Computed values

rhombohedral SnHfO3 [R3m] | DFT (LDA) | calculated bandgap: 2.73 eV
triclinic Ga2Al2Te3SSe2 [P1] | HISS | calculated bandgap: 1.83 eV
rhombohedral CdHgSeTe [R3m] | DFT (LDA) | calculated bandgap: 0.00 eV
tetragonal Ba4SbP [P4/mmm], at the lattice parameters of Ba4AsP | DFT-r2SCAN | calculated bandgap: 0.00 eV
zircon-type LaVO4 | DD-r2SCANH | calculated bandgap: 5.68 eV; vs measured: LaVO4 (monoclinic monazite, P21/c): band gap = 3.4 eV (powder, 300 K, diffuse reflectance)
orthorhombic Ag2SO2 [Fdd2] | DFT-HSE06 (remark: doubtful) | calculated bandgap: 0.58 eV
LiScAuTl [F-43m] | GW (G0W0 from r2SCAN) | calculated bandgap: 0.26 eV
cubic Re6AlGe [Pm-3] | HISS | calculated bandgap: 0.00 eV